Simulation summary

According to PET-OMAD-S (machine-learned potential), Hg substituting for In (site 2 of 3) in Cu4In3Sn in Pmm2 (1 in 12) has a substitution energy of 0.2 eV.
At the DFT-LDA level, Sc₁₀TaGe₅ in No. 38 (intermediate pair configuration) shows a density of states within about 0.4 eV of the Fermi level of 0.877 states/eV per atom.
At the r2SCAN+D3(BJ)-ATM level, the (11-20) facet of Ba₂SrAg in No. 160 (9.0 Å thick film) shows a density of states within about 0.2 eV of the Fermi level of 1.429 states/eV per atom.
As measured, BaZrO3 (Pm-3m) has a band gap of 5.0 eV (perovskite, powder, optical spectroscopy). At the BEEF-vdW level, cubic BaZrO₃ shows a theoretical widest gap near the Fermi level of 3.298 eV and a theoretical gap between filled and empty levels of 3.298 eV.
At the DFT (PBEsol) level, a neutral vacancy on the Ni sublattice (site 2 of 2) in PtNi₆Sn in No. 187 (vs. pure elements, 24 atoms/cell) shows a formation energy of 1.0 eV.
At the TASK level, a nanosheet of H₂P₂ZrO₆ in No. 147 (layer count 1) shows an ionization energy of 7.3 eV.
At the HISS level, the (010) facet of Ag₂GaS₃ in No. 9 (6.0 Å thick film) shows a density of states within about 0.2 eV of the Fermi level of 0.530 states/eV per atom.
According to PET-OMAD-S (machine-learned potential), Hf3IrAu2Al3 in P-62m has a formation energy of -0.7 eV/atom.